| Crystal | Space group | Case | experiment | Theory | Result |
|---|---|---|---|---|---|
| lanthanum vanadite | Pm-3m, cubic | - | - | r2SCAN meta-GGA | density of states within about 0.2 eV of the Fermi level 0.554 states/eV per atom |
| ordered ZnS0.5Se0.5 | P3m1, trigonal | +1.2% (0001) biaxial strain | - | Stillinger-Weber (force field) | energy relative to the unstrained cell 2.524 meV/atom; mean in-plane stress, positive in tension 1.564 GPa |
| YTaO4 | Pbcn | - | YTaO4 (M' monoclinic, P2/c): formation enthalpy = -2067 kJ/mol (powder, 298 K, oxide melt solution calorimetry with literature oxide enthalpies) | DFT (PBE) | formation energy -3.1 eV/atom |
| TiCo2Hg | Fm-3m, cubic | at the lattice parameters of TiCo2Sn | - | DFT (PBE) | mean distance to the nearest neighbour 2.637 Å; mean distance from the Hg site to its 8 nearest neighbours 2.637 Å |